First-principles data

Calculations on ZnSi4P4Br2 [P-3m1] with r²SCAN+rVV10 yield a mean atomic volume of 21.7 Å³/atom.
Calculations on α-MnTe with r2SCAN yield a mean atomic volume of 24.5 Å³/atom. When it is measured, the volume is 25.08 Å³/atom (diffraction).
With r2SCAN, we obtain for Na2PdH6 (sodium palladium hydride) [Fm-3m, No. 225] a mean atomic volume of 10.7 Å³/atom.
Calculations on manganite (MnO(OH)) with PBEsol yield a mean atomic volume of 8.1 Å³/atom. Experiment gives it a volume of 8.45 Å³/atom (diffraction).
With r²SCAN+U, we obtain for BiCoO3 (bismuth cobalt oxide) [Pbcm, No. 57] a mean atomic volume of 13.2 Å³/atom.
Calculations on AgCO3 [Pmn21, No. 31] with rev-vdW-DF2 yield a mean atomic volume of 14.5 Å³/atom.
With r2SCAN, we obtain for RbAuSe [Pmma] a mean atomic volume of 32.5 Å³/atom. In the lab, RbAuSe (Cmcm) shows a volume of 31.76 Å³/atom (diffraction).
With r²SCAN+rVV10, we obtain for MoNS [R-3m] a mean atomic volume of 14.7 Å³/atom.
Calculations on KNaS (potassium sodium sulfide) [P-43m, No. 215] with HSEsol yield a mean atomic volume of 27.5 Å³/atom.
Calculations on BaCdCo2O5 (barium cadmium cobalt oxide) [P4/mmm, No. 123] with r²SCAN+U+rVV10 yield a mean atomic volume of 12.2 Å³/atom.
With r2SCAN, we obtain for FeScO2(OH)2 [Fdd2] a mean atomic volume of 8.9 Å³/atom.
Calculations on Mn2In2O7 [Fd-3m] with r2SCAN yield a mean atomic volume of 10.4 Å³/atom.